Mg2Si in Fm-3m by hybrid DFT (HSE06) → lattice constant a 6.338 Å, density 2.001 g/cm³, mean distance to the nearest neighbour 2.744 Å, shortest distance from Mg to its first shell of neighbours 2.744 Å, longest distance from Mg to its first shell of neighbours 2.744 Å; vs experiment: a = 6.338 Å, density = 1.99 g/cm³ (cubic, 298 K)
InGa2P3 in I-4m2, (001) biaxial strain, ε = +1.5% by DFT (r2SCAN) → lattice constant a 4.010 Å, lattice constant c 16.65 Å, density 4.306 g/cm³, mean distance to the nearest neighbour 2.415 Å, shortest distance from Ga to its first shell of neighbours 2.391 Å, longest distance from Ga to its first shell of neighbours 2.398 Å
Pb2Sn2Se2STe in Cm, +3% biaxial strain in the (001) plane by hybrid DFT (HSE06) → lattice constant a 14.87 Å, lattice constant b 4.453 Å, lattice constant c 7.339 Å, density 6.690 g/cm³, shortest distance from Pb to its first shell of neighbours 2.882 Å, longest distance from Pb to its first shell of neighbours 3.376 Å
alpha-MoTe2, +1% [11-20] uniaxial strain by r²SCAN+rVV10 → lattice constant a 3.549 Å, lattice constant c 14.18 Å, density 7.497 g/cm³, mean distance to the nearest neighbour 2.721 Å, shortest distance from Mo to its first shell of neighbours 2.721 Å, longest distance from Mo to its first shell of neighbours 2.729 Å; vs experiment: unstrained MoTe2 (2H, P63/mmc): a = 3.521, c = 13.966 Å (XRD); unstrained MoTe2 (P63/mmc): density = 7.7 g/cm³
CaBi2HfO6 in R3, (0001) biaxial strain, ε = -2.4% by hybrid DFT (HSE06) → lattice constant a 5.788 Å, lattice constant c 15.22 Å, density 8.263 g/cm³, mean distance to the nearest neighbour 2.139 Å, shortest distance from Bi to its first shell of neighbours 2.219 Å, longest distance from Bi to its first shell of neighbours 2.585 Å
Fe6AlGaSi4 in I4/mmm, +1.5% [001] uniaxial strain by DFT (r2SCAN) → lattice constant a 3.881 Å, lattice constant c 16.97 Å, density 7.070 g/cm³, mean distance to the nearest neighbour 2.366 Å, shortest distance from Ga to its first shell of neighbours 2.481 Å, longest distance from Ga to its first shell of neighbours 2.849 Å
SnGe4C in I-4m2, under 3 GPa pressure by DFT (r2SCAN) → lattice constant a 3.799 Å, lattice constant c 16.55 Å, density 5.859 g/cm³, mean distance to the nearest neighbour 2.296 Å, shortest distance from Sn to its first shell of neighbours 2.530 Å, longest distance from Sn to its first shell of neighbours 2.530 Å
Y2O2Se in I4/mmm by hybrid DFT (HSE06) → lattice constant a 3.813 Å, lattice constant c 12.07 Å, density 5.462 g/cm³, mean distance to the nearest neighbour 2.427 Å, mean distance from Y to its 4 nearest neighbours 2.209 Å